Computed values

PbBiO2Cl(110) slab [Cmcm, No. 63], 20.4 Å thick
functional: WC
calculated min. direct gap: 2.209 eV
experiment: PbBiO2Cl (Cmcm): optical gap 2.45 eV (at an unstated temperature, by diffuse reflectance, on a powder)

Mn2B [I4/mcm, No. 140], Mo incorporated on the Mn sublattice, 1 out of 16
functional: BLYP
density of states within about 0.4 eV of the Fermi energy: 0.997 states/eV per atom
total magnetization of the cell: 0.048 Bohr magnetons
maximum local spin moment: 0.043 Bohr magnetons

β′-Mg9Si5, Sn incorporated on the Mg sublattice (4-fold site), 1 out of 18
functional: DFT-LDA
density of states within about 0.4 eV of the Fermi energy: 0.223 states/eV per atom

Zn4SSe3(010) slab [Cm, No. 8], 7.9 Å thick
functional: r²SCAN
calculated min. direct gap: 2.564 eV

MgSc3S [Pm-3m, No. 221], Mn incorporated on the Mg sublattice, 1 out of 8
functional: SOGGA
spin polarisation in the vicinity of the Fermi level: -3.78 %
total magnetization of the cell: 3.296 Bohr magnetons
maximum local spin moment: 3.798 Bohr magnetons

BaMg6Sn2 [P4/mmm, No. 123], Li incorporated on the Mg sublattice (14-fold site), 1 out of 24
functional: MS1
remark: doubtful: it includes the strain energy of another functional's geometry
substitution energy: -0.23 eV

KLi3Ta4O12 [Im-3, No. 204], N incorporated on the O sublattice, 1 out of 24
functional: GGA-PBEsol
lattice parameter a: 7.624 Å
average distance from the impurity site to the 3 nearest atoms: 2.072 Å
ΔV_atom/V_atom: 0.603 %

Mg2Hg2SeTe3 [Cm, No. 8]
functional: PET-OMat-S (machine-learned potential)
atomic volume: 34.1 A^3/atom

Zr5GaSn2 [C2/c, No. 15], neutral vacancy on the Zr sublattice (6-fold site), 32-atom host supercell
functional: GGA-PBEsol
density of states within about 0.4 eV of the Fermi energy: 1.038 states/eV per atom

NbW2Mo [F-43m]
functional: r²SCAN
density of states within about 0.4 eV of the Fermi energy: 0.456 states/eV per atom

Sr2PdGa10(101) slab [I4/mmm, No. 139], 12.9 Å thick
functional: HSE
remark: doubtful: it includes the strain energy of another functional's geometry
surface energy γ: 0.85 J m-2

Mg3Cd2Zn3Se8 [Pm, No. 6], Ga incorporated on the Zn sublattice (site 2 of 3), 1 out of 6
functional: HSE12s
remark: doubtful
calculated max. energy gap near EF: 1.550 eV
total magnetization of the cell: 0.500 Bohr magnetons
maximum local spin moment: 0.087 Bohr magnetons

BaSr [Fd-3m, No. 227]
functional: MACE-MPA-0 (machine-learned potential)
atomic volume: 58.4 A^3/atom

Ge5Si3C6 [Cm], Al substituting for Ge (site 5 of 5), 1 in 20
functional: HSE
density of states within about 0.4 eV of the Fermi energy: 0.024 states/eV per atom

TaPd [P4/nmm], W substituting for Ta, 1 in 16
functional: r²SCAN
substitution energy: 1.23 eV

ZrTaSi [I4/mmm], (001) surface, 14.6 Å film
functional: GAM
remark: doubtful: it includes the strain energy of another functional's geometry
surface energy γ: 1.94 J m-2

Hg5ZnTe6 [P3m1, No. 156]
functional: r²SCAN
lattice parameter a: 4.591 Å
unit cell dimension c: 22.58 Å

PbB2Se4(100) slab [I422, No. 97], 3.7 Å thick
functional: GW (G₀W₀@r2SCAN)
calculated bandgap energy: 2.00 eV

Ti8GaC4 [C2/m, No. 12]
functional: r²SCAN
density of states within about 0.4 eV of the Fermi energy: 0.552 states/eV per atom

Ta3V8Au [P3m1, No. 156], neutral vacancy on the Ta sublattice (next to 4 Ta and 12 V), 36-atom host supercell
functional: r²SCAN
average outward breathing displacement of the defect's nearest neighbours: 0.031 Å
greatest distance moved by any host atom: 0.088 Å

Mg2Ga [P31c, No. 159], Ge incorporated on the Ga sublattice (9-fold site), 1 out of 18
functional: vdW-DF-cx
remark: doubtful: it includes the strain energy of another functional's geometry
substitution energy: -0.20 eV

YAl3O6, (100) slab, about 10 Å thick, orientation given in the ordered crystal's axes, with indium in place of the outermost aluminum
functional: HSE
remark: doubtful: the cells may differ in a second way, such as a distortion that only some of them made, so their differences needn't come from the stated change
calculated bandgap energy: 2.99 eV

SrRu2Ge2 [Fddd, No. 70]
functional: DFT-LDA
atomic volume: 19.7 A^3/atom

ScAu, (110) slab, roughly 14 Å in thickness, outermost Sc sites occupied by Ti
functional: r²SCAN
net magnetization: 0.37 μB/atom